KNaF2 (R-3m); PBE+D3(BJ); atomic volume: 15.6 Å³ per atom
InB3As4 (P-43m); PBEsol (remark: doubtful); Vickers hardness (empirical model): 8.694 GPa; speed of sound (longitudinal, polycrystalline): 5.747 km/s; polycrystalline transverse sound velocity: 3.244 km/s; Debye temperature (elastic): 418.1 K
GeScSbS4 (R3m); rVV10; hole effective mass (harmonic mean over directions): 0.451 m0
AlB2-type hafnium diboride; PBEsol; atomic volume: 9.7 Å³ per atom; vs measured: volume 9.90 Å³/atom (diffraction)